compound; space group; functional; average volume per atom [Å³/atom]; observed
monoclinic intermetallic Ca3Mg2Pd4; C2/m; r2SCAN; 22.1; -
La3Ag2Ga3; Cmcm; r2SCAN; 24.9; -
NaBaPuCl6; P-31c; r2SCAN+rVV10; 31.3; -
tetragonal intermetallic Ba3Cu2; P4/mbm; r2SCAN; 36.5; -
monoclinic RaCo2(PO4)2·H2O; C2; r2SCAN+U; 12.1; -
Mg14ZnAl; P-6m2; r2SCAN; 21.4; -
La4Co3O9; Pnma; r2SCAN+U; 13.8; -
monoclinic titanium molybdenum boride (Ti3MoB4); Pm; r2SCAN; 10.4; -
rhombohedral francium potassium vanadium fluoride (Fr2KVF6); R-3m; r2SCAN+U; 19.1; -
orthorhombic intermetallic Sc6PtGa5; Cmmm; r2SCAN; 18.5; -
cubic intermetallic Ag5Zn8; I-43m; r2SCAN; 15.4; volume = 15.62 Å³/atom (diffraction)
orthorhombic intermetallic Ta2NiRh5; Pbam; r2SCAN; 14.1; -